First-principles data

Calculations on FeCoB2 (Pmn21) (+2% biaxial strain in the (001) plane) with DFT (PBEsol) yield a total magnetic moment per atom of 0.3 μ_B/atom.
With r2SCAN+rVV10, we obtain for orthorhombic VHfO₄ (Cmmm, orthorhombic) a total magnetic moment per atom of 0.2 μ_B/atom.
With PBE+U, we obtain for Ca2Cr2SiO7 (P-421m) a total magnetic moment per atom of 0.5 μ_B/atom.
With RPBE, we obtain for tetragonal AlNiCoMn (P4mm, tetragonal) a total magnetic moment per atom of 1.1 μ_B/atom. As measured, AlNiCoMn (alloy, Pm-3m) has a saturation moment per atom of 1.225 μB (magnetometry).
Calculations on trigonal NiMn₂SSe₂ (P3m1, trigonal) with DFT-LDA yield a total magnetic moment per atom of 1.2 μ_B/atom.
Calculations on HfTi2VO8 (P2) (+1.6% biaxial strain in the (010) plane) with WC yield a total magnetic moment per atom of 0.1 μ_B/atom.
Calculations on orthorhombic V₂WNbO₈ (Imm2, orthorhombic) with r2SCAN meta-GGA yield a total magnetic moment per atom of 0.4 μ_B/atom.
With DFT (PBE), we obtain for hexagonal PdFe₂Mn (P6̄m2, hexagonal) (remark: doubtful) a total magnetic moment per atom of 0.7 μ_B/atom.
Calculations on V7AgO12 (C2/m) with PBE+U yield a total magnetic moment per atom of 0.0 μ_B/atom.
With DFT (PBE), we obtain for cubic MoCsF₃ (Pm3̄m, cubic) (keeping the CsMnF₃ lattice) a total magnetic moment per atom of 0.0 μ_B/atom.
With PBE0, we obtain for ScAu2FeO4 (C2/m) (+1% biaxial strain in the (001) plane, other dimensions held) a total magnetic moment per atom of 0.0 μ_B/atom.
With DFT (PBEsol), we obtain for orthorhombic NiCoFe₂ (Pmmm, orthorhombic) a total magnetic moment per atom of 1.4 μ_B/atom.
With AM05, we obtain for tetragonal GeNi₂O₄ (I4̄2m, tetragonal) a total magnetic moment per atom of 0.6 μ_B/atom.
With r2SCAN meta-GGA, we obtain for monoclinic BiMn₄B₃O₁₀ (Cm, monoclinic) a total magnetic moment per atom of 0.0 μ_B/atom.
Calculations on rhombohedral Co₃FeS₈ (R3̄, rhombohedral) with r2SCAN meta-GGA yield a total magnetic moment per atom of 0.2 μ_B/atom.
With DFT (PBE), we obtain for FeNi3 (Pmmm) a total magnetic moment per atom of 1.1 μ_B/atom. When FeNi3 (Cu3Au type, Pm-3m) is measured, the saturation moment per atom is 1.2 μB (0 K, ordered state).
Calculations on Sr2Ni7Cd3O14 (C2/m) with r2SCAN meta-GGA yield a total magnetic moment per atom of 0.0 μ_B/atom.
With DFT (PBE), we obtain for trigonal TaMnP₂ (P3̄m1, trigonal) (keeping the MnVP₂ lattice) a total magnetic moment per atom of 0.4 μ_B/atom.
Calculations on orthorhombic Ni₇Co₂Fe₃ (Amm2, orthorhombic) (+2% uniaxial deformation along [001]) with DFT (PBEsol) yield a total magnetic moment per atom of 1.3 μ_B/atom.
Calculations on cubic FeHfSr₂O₆ (Fm3̄m, cubic) (under biaxial strain of +1.6% in the (001) plane, other dimensions fixed) with AM05 yield a total magnetic moment per atom of 0.2 μ_B/atom.
Calculations on tetragonal In₂EuSiGe (I4mm, tetragonal) with r2SCAN meta-GGA yield a total magnetic moment per atom of 1.4 μ_B/atom.
Calculations on orthorhombic Ru₂SrBaO₆ (Amm2, orthorhombic) ((100)-plane biaxial strain: +0.75%) with DFT (PBE) yield a total magnetic moment per atom of 0.1 μ_B/atom.
With vdW-DF2, we obtain for orthorhombic RuZrSr₂O₆ (Pmna, orthorhombic) a total magnetic moment per atom of 0.2 μ_B/atom.
Calculations on AgCrSnS4 (P2/m) with DFT (PBEsol) yield a total magnetic moment per atom of 0.4 μ_B/atom.
Calculations on hexagonal CsMnI₃ (cesium manganese iodide) (P6₃/mmc, hexagonal) (under biaxial strain of -3.6% in the (0001) plane, other dimensions fixed) with PBE+U yield a total magnetic moment per atom of 0.0 μ_B/atom.
Calculations on orthorhombic V₂MoNbO₈ (Pmmm, orthorhombic) with vdW-DF-cx yield a total magnetic moment per atom of 0.3 μ_B/atom.
With DFT (PBE), we obtain for orthorhombic Ni₃Pd₂Co (Amm2, orthorhombic) ((001)-plane biaxial strain: -2.4%) a total magnetic moment per atom of 0.7 μ_B/atom.
With DFT-LDA, we obtain for monoclinic CuAu₂Co (C2/m, monoclinic) a total magnetic moment per atom of 0.4 μ_B/atom.
With revTPSS, we obtain for cubic TaFeLaNaO₆ (F4̄3m, cubic) a total magnetic moment per atom of 0.1 μ_B/atom.
With DFT (PBE), we obtain for MnNbS4 (Amm2) (+0.8% biaxial strain in the (100) plane) a total magnetic moment per atom of 0.0 μ_B/atom.
Calculations on hexagonal gadolinium(III) oxide (P3̄m1, trigonal) (-1.5% uniaxial deformation along [11̄00]) with optB86b-vdW+U yield a total magnetic moment per atom of 2.8 μ_B/atom.
Calculations on tetragonal RuTiSr₂O₆ (P4/mmm, tetragonal) with r2SCAN meta-GGA yield a total magnetic moment per atom of 0.2 μ_B/atom.